Calculated properties

We ran r2SCAN+U on NaCoO2 (sodium cobalt oxide) (Pna2_1, #33) and found that its largest altermagnetic band splitting is 0.13 eV, its mean altermagnetic spin-splitting energy ⟨ΔE⟩ is 0.030 eV and its energy by which the lowest altermagnetic ordering is favored over its best non-AM competitor is 38.2 meV per magnetic atom. When BaZrTeSe2 (Pnma, #62) is calculated with HSE06, the calculated bandgap energy is 0.56 eV. We ran r2SCAN+U on Hg2WO4 (mercurous tungstate) (C2/c, #15) and found that its average volume per atom is 16.6 Å³/atom. When LiTlO2 (R-3m, #166) is calculated with r2SCAN, the mass density is 8.49 g/cc and the cohesive energy is 3.57 eV atom⁻¹. When LuAl3Se6 (C2/m) is calculated with r2SCAN+rVV10, the total magnetic moment per atom is 0.00 μB per atom. When Li2SrTa2O7 (Cmcm) is measured, the optical gap is 3.9 eV (roughly, at an unstated temperature, by diffuse reflectance, on a powder). We ran HSE06 on Li2SrTa2O7 (I4/mmm) and found that its calculated minimum direct energy gap is 4.15 eV. When CuFeO(AsO4) (C2/c) is calculated with r2SCAN+U, the mass density is 4.81 g/cc and the ΔE vs. competing phases is 36 meV per atom. We ran r2SCAN+U on Mg3NiO4 (C2/c, #15) and found that its maximum local moment m_max is 1.69 μ_B, its magnetic polarization J is 0.00 T and its E(lowest non-FM order) − E(FM) is -2 meV per magnetic atom. When MnRuP (P4/nmm, #129) is calculated with r2SCAN, the ΔEf is -0.58 eV atom⁻¹. We ran r2SCAN on BaLa(BO3)(CO3) (P2_1/m, #11) and found that its calculated bandgap energy is 4.89 eV. When BaMn2GeAs (I4mm, #107) is calculated with r2SCAN, the total magnetic moment per atom is 0.00 μB per atom. When Tl4TeO5 (P-1, #2) is calculated with r2SCAN+rVV10, the smallest principal value of the conduction-band effective mass tensor is 0.33 m₀, the electron effective mass in the heaviest direction is 0.43 m₀, the DOS effective mass of electrons mde is 0.36 m₀, the CB to CB+1 separation ΔE at the CBM k-point is 1.10 eV, the minimum energy separation to the next conduction band for states near the CBM is 0.87 eV and the effective hole mass mh* along the direction of smallest mass is 0.81 m₀. We ran r2SCAN on NaLiCO3 (lithium sodium carbonate) (P-62m, #189) and found that its ΔEf is -1.94 eV atom⁻¹. When PbMo6S8 (lead molybdenum sulfide) (R-3, #148) (compare: mixture) is calculated with LDA against the same mixture, the formation energy with respect to competing phases (LDA) is 16 meV per atom. We ran r2SCAN on LiLaTi2O6 (Pmc21) and found that its calculated bandgap energy is 3.34 eV. When Sr2AgZn2P3 (P6_3/mmc, #194) is calculated with HSE06, the calculated bandgap energy is 0.23 eV.